formula, symmetry, system, method, remark, result, expt.
NaCrSe2, R-3m, "(11-20) surface, 5.6 Å film", PET-OMat-S (machine-learned potential), -, surface energy γ 0.65 J/m2, -
Ba2SrTi3O9, P-3m1, -, PBE, doubtful: it includes the strain energy of another functional's geometry, excess enthalpy over a mechanical mixture of Pm-3m BaTiO3 and Pm-3m SrTiO3 3.850 meV atom⁻¹, -
cubic columbium carbide(001) surface, -, d_slab = 6.7 Å, PBEsol, -, electron work function 3.60 eV, NbC (Fm-3m): work function = 4.02 eV (298 K)
NiFe, -, "(101)-oriented slab, approximately 10 Å thick, {111} in cubic notation", PBEsol, -, electron work function 5.09 eV, -
MoSiC2, P6_3mc, "substitutional N impurity at the C site (next to 3 Mo and 1 Si), 1 in every 16 substituted", r2SCAN, "doubtful: the average over energy may be far from the value at the Fermi level itself, and can even change the other way", density of states within about 0.4 eV of the Fermi energy 0.478 states/eV per atom, -
cubic spinel cadmium indium oxide, -, "neutral In vacancy defect, 28-atom simulation cell, with respect to the elemental phases", PBE, -, formation energy E_f 8.27 eV, -
In6P5As, Cm, -, PBEsol, without LO-TO splitting, highest phonon wavenumber at q = 0 (without LO–TO splitting) 334 1/cm, -
Hg2ZnTe3(010) surface, Imm2, d_slab = 13.3 Å, PBEsol, -, E_vac − E_CBM 4.09 eV, -
ordered Mg0.25Cd0.25Zn0.5S(010) surface, Cm, d_slab = 3.9 Å, HSE06, -, calculated band gap 4.07 eV, -
ordered ScTa0.5Nb0.5N2(11-20) surface, P-6m2, d_slab = 6.2 Å, PBEsol, doubtful: it includes the strain energy of another functional's geometry, surface energy γ 3.21 J/m2, -
SnSb2S2Te2, R-3m, "substitutional Ag impurity at the Sn site, x_Ag = 14.3%", PBEsol, -, density of states within about 0.4 eV of the Fermi energy 0.302 states/eV per atom, -
Ni2CuSn, Ama2, -, PET-OMat-S (machine-learned potential), -, atomic volume 13.3 Å³/atom, Ni2CuSn (Fm-3m): volume = 13.05 Å³/atom (diffraction)
tantalum(IV) selenide, -, ultrathin sheet, r2SCAN, doubtful, density of states within about 0.4 eV of the Fermi energy 0.627 states/eV per atom, -
CaBGeP, P4/nmm, "(100) surface, 4.0 Å film", PBEsol, -, electron work function 3.90 eV, -
InSbSe3, R3m, "sheet, 1 layer", LDA, doubtful, E_vac − E_CBM 4.64 eV, -
Cd2PI, P3m1, -, PBEsol, -, atomic volume 30.8 Å³/atom, -
zinc-blende Sn0.5Ge0.5, -, "substitutional In impurity at the Sn site, x_In = 6.25%", LDA, doubtful, density of states within about 0.4 eV of the Fermi energy 0.117 states/eV per atom, -
B6N3AsP2, P31m, -, PET-OMat-S (machine-learned potential), -, polycrystalline shear modulus in the Voigt-Reuss-Hill approximation 146.5 GPa; Hill-averaged Young's modulus 353.2 GPa; frequency of the highest optical mode at Γ in the computed cell 949.0 1/cm; excess enthalpy over a mechanical mixture of P3m1 B2NP and P3m1 B2NAs 0.037 meV atom⁻¹, -
ordered Zn0.5Hg0.5Te(11-20) surface, R3m, d_slab = 9.1 Å, r²SCAN+rVV10, doubtful: it includes the strain energy of another functional's geometry, surface energy γ 0.30 J/m2, -
Ga5AlP3Sb3, P3m1, "neutral Ga vacancy (site 4 of 5), 36-atom cell, from the pure elements", PET-OMat-S (machine-learned potential), -, formation energy E_f 3.23 eV, -
ScNbSi4, F222, -, PET-OMat-S (machine-learned potential), -, bulk modulus 129 GPa, -
ordered MoS1.5Te0.5, Cm, -, PBE+D3(BJ), -, atomic volume 19.0 Å³/atom, -
ordered GeS0.5Te0.5, Pm, "+0.8% biaxial strain in the (001) plane, indexed on the ordered cell", PBE, -, unit-cell parameter a 4.384 Å; unit cell dimension b 4.039 Å; unit cell dimension c 5.998 Å, -
Fe3NiB2, Cmcm, "substitutional Ag impurity at the Ni site, 1 in every 4 substituted", PBEsol, -, density of states within about 0.4 eV of the Fermi energy 0.813 states/eV per atom; spin polarization P close to the Fermi level -20.86 %; total magnetization of the cell 21.8 Bohr magnetons; largest on-site spin moment 1.942 Bohr magnetons, -